Calculated properties

(11-20) rhombohedral Ga₂AsBi surface (space group No. 160), 6.4 Å thick
functional: PBEsol
work function Φ: 4.59 eV

(10-10) trigonal Ag₂In₃ surface (space group No. 164), 8.3 Å thick
functional: PW91
work function Φ: 3.83 eV

(010) orthorhombic Fe₃CoPdNi surface (space group No. 38), 5.3 Å thick
functional: r²SCAN+rVV10
work function Φ: 4.69 eV

(010) orthorhombic ZrPtSi surface (space group No. 62), 5.9 Å thick
functional: PBEsol
work function Φ: 4.48 eV

(110) half-Heusler HfNiSi surface, 6.1 Å thick
functional: HSE06
work function Φ: 4.07 eV

(11-20) rhombohedral HfNb₂VC₄ surface (space group No. 160), 6.3 Å thick
functional: PBEsol
work function Φ: 3.99 eV

Pt, thin (111)-oriented layer, around 12 Å in thickness
functional: PBE
work function Φ: 5.70 eV

(10-10) hexagonal Ta₂NbN₃ surface (space group No. 190), 13.5 Å thick
functional: PBEsol
work function Φ: 4.55 eV

Ru (space group Fm-3m), (111) surface, 13.0 Å film
functional: revPBE
work function Φ: 4.83 eV
experiment: Ru (hcp, P63/mmc): work function 4.71 eV (298 K)

VNbO4 (space group P-421m), (100) surface, 9.4 Å film
functional: PBEsol
work function Φ: 5.28 eV

(001) Ni surface, 3.5 Å thick
functional: LDA
work function Φ: 5.16 eV
experiment: work function 5.22 eV ((001) face)

(010) orthorhombic Ta₂CSe surface (space group No. 44), 9.7 Å thick
functional: LDA+SOC
work function Φ: 4.78 eV

(010) orthorhombic MoGeSi surface (space group No. 43), 6.6 Å thick
functional: LDA
work function Φ: 4.55 eV

Cu6Zn (space group C2/m), (100) surface, 10.3 Å film
functional: PBEsol+D3(BJ)
work function Φ: 4.28 eV

(0001) hexagonal Mn₃Sn surface (space group No. 194), 8.5 Å thick
functional: PBEsol
work function Φ: 4.52 eV

Bi₂Sb₂Se₃Te₃, neutral Se-on-Sb antisite (3-fold site) in a sheet, 20-atom supercell
functional: PBEsol
remark: doubtful
work function Φ: 5.32 eV

(100) orthorhombic IrSi surface, 11.1 Å thick
functional: PBEsol
work function Φ: 5.05 eV
experiment: IrSi (Pnma): work function 5.08 eV (photoemission in UHV)

rhombohedral YbGePI (space group No. 160), 2D slab, 3L
functional: rev-vdW-DF2
remark: doubtful
work function Φ: 5.67 eV

(111) alpha-Fe surface, 6.6 Å thick
functional: PBEsol
work function Φ: 3.99 eV
experiment: work function 4.81 eV (bcc, single crystal, (111) face, photoemission)

(110) tetragonal CoNiSi₄ surface (space group No. 141), 5.7 Å thick
functional: LDA
work function Φ: 5.08 eV

(010) β-WP₂ surface, 22.3 Å thick
functional: PBE
work function Φ: 4.98 eV

(110) rock-salt ScP surface, 9.3 Å thick
functional: r²SCAN
work function Φ: 4.37 eV

(0001) hexagonal WSi₂ surface, 11.1 Å thick
functional: LDA
work function Φ: 4.46 eV
experiment: WSi2 (I4/mmm): work function 4.62 eV

(11-20) rhombohedral CoNiGe₂Si₂ surface (space group No. 160), 7.8 Å thick
functional: r²SCAN
work function Φ: 4.97 eV